Computed values

When AgAu₃NiSn in #160 is calculated with hybrid DFT (HSE06), the calculated band gap is 0.0 eV.

Experiment gives MgGeN2 (Pna21) a band gap of 4.28 eV (film, optical transmittance). When magnesium germanium nitride in #160 is calculated with SCAN0, the calculated band gap is 2.4 eV.

When ordered PbHf₀.₅Zr₀.₅O₃ in #1 (at 3 GPa) is calculated with DFT (r2SCAN), the calculated band gap is 3.0 eV.

When AuInPd₂ in #99 is calculated with hybrid DFT (HSE06), the calculated band gap is 0.0 eV.

When As₃PS₆ in #6 is calculated with rVV10, the calculated band gap is 0.5 eV.

Measurements on S (Fddd) find a band gap of 2.65 eV (298 K). We ran HSE06+D3(BJ) on elemental sulfur in #136 and found that its calculated band gap is 0.0 eV.

We ran HISS on ordered Cd₀.₂Mg₀.₆Zn₀.₂S₀.₄Te₀.₆ in #8 (-0.8% biaxial strain in the (001) plane) and found that its calculated band gap is 2.5 eV.

We ran HISS on GaRu₂Sc in #225 (on the lattice of ScCu2Ga) and found that its calculated band gap is 0.0 eV.